DFT results

When a sheet of CdCl2 in P-4m2 (3 layers) is calculated with r2SCAN+rVV10, the valence band maximum below the vacuum level is 8.2 eV.

We ran PET-OMat-S (machine-learned potential) on the (101) surface of RhPb2 in I4/mcm, tetragonal (film 11.0 angstroms in thickness) and found that its E_surf is 0.5 J/m2.

When tribarium silicate in I4/mcm, tetragonal is calculated with PBEsol, the formation energy per atom is -3.0 eV atom⁻¹.

We ran r²SCAN on TiNb2TaC4 in P2/m, monoclinic and found that its lattice parameter a is 5.435 Å, its lattice parameter b is 3.139 Å and its length of lattice vector c is 5.447 Å.

When a neutral tin-site vacancy in ordered Sn0.25Ge0.75 in P63mc, hexagonal (32 atoms/cell) is calculated with revPBE, the density of states within about 0.4 eV of the Fermi energy is 0.220 states/eV per atom.

Measurements on LaTe3 (Cmcm) find a work function of 4.7 eV (film, 20 nm, (010) face, Kelvin probe force microscopy immediately after exfoliation). When a free-standing 2D crystal of lanthanum tritelluride in Cmcm, orthorhombic (layer count 2) is calculated with vdW-DF-C09, the work function is 5.3 eV.

When a neutral germanium antisite on the tin site in ordered Sn0.25Ge0.75S in Pm, monoclinic (32 atoms/cell) is calculated with rev-vdW-DF2, the mean radial shift ⟨Δr⟩ of the defect's first neighbours (negative if inward) is -0.086 Å and the maximum change in position of a host atom is 0.111 Å.

When Ga3Al4P2As5 in Cm is calculated with PBEsol, the theoretical largest energy gap near the Fermi level is 1.318 eV and the theoretical E_LUMO − E_HOMO is 1.318 eV.